First-principles data

Crystal, Space group, System, Method, Remark, Highest phonon wavenumber at q = 0 (without LO–TO splitting) [cm^-1], measured
NaMoCs2F6, "Fm-3m, #225", +1.2% isotropic strain within the (111) plane, PET-OMat-S (machine-learned potential), without LO-TO splitting, 467, -
Sb2Te3 (antimony(III) telluride), "R-3m, #166", under 8 GPa, PET-MAD-S 1.6+D3(BJ) (machine-learned potential), without LO-TO splitting, 189, "Sb2Te3 (rhombohedral, R-3m) at ambient pressure: highest zone-centre phonon = 165 cm⁻¹ (Raman spectroscopy)"
CdPbSSe, "P4/mmm, #123", -, PET-OMat-S (machine-learned potential), without LO-TO splitting, 149, -
ordered Ga0.5Al0.5Sb, "R3m, #160", -, PET-OMAD-S (machine-learned potential), without LO-TO splitting, 315, -
B2 CoGa, Pm-3m, -, AM05, without LO-TO splitting, 255, -
ScLiAg2Cl6, "Fm-3m, #225", -, PET-OMat-S (machine-learned potential), without LO-TO splitting, 320, -
antiperovskite Ca3SnO, Pm-3m, -0.75% biaxial strain in the (001) plane, DFT-PBEsol, without LO-TO splitting, 320, -
ZnCoSn2S4, "P4/mmm, #123", -, PET-OMat-S (machine-learned potential), without LO-TO splitting, 449, -
4H-germanium, -, +1.2% isotropic strain within the (0001) plane, PET-OMat-S (machine-learned potential), without LO-TO splitting, 272, "unstrained Ge (diamond type, Fd-3m): highest zone-centre phonon = 301 cm⁻¹ (Raman scattering)"
CaF2-type cobalt disilicide, -, -3% uniaxial deformation along [110], MACE-MPA-0 (machine-learned potential), without LO-TO splitting, 336, -
ordered Hf0.25Zr0.25Ti0.5O2, "P-4m2, #115", "(110)-plane biaxial strain: -2.4%, cell clamped out of plane", DFT-PBEsol, without LO-TO splitting, 737, -
ordered Mg0.5Hg0.5F2, "Cmmm, #65", -, DFT-PBE, without LO-TO splitting, 455, -
ordered In0.5Al0.5Sb, "P3m1, #156", using the GaAlSb2 cell parameters, DFT-r2SCAN, without LO-TO splitting, 343, -
SnGe2S3, "I4/mmm, #139", -, SevenNet-0 (machine-learned potential), without LO-TO splitting, 189, -
AlSb (aluminum antimonide), "F-43m, #216", -, DFT-PBE, without LO-TO splitting, 305, highest zone-centre phonon = 319 cm⁻¹ (infrared reststrahlen reflectivity)
ordered SnS1.75Se0.25, "R3m, #160", -, PET-OMat-S (machine-learned potential), without LO-TO splitting, 301, -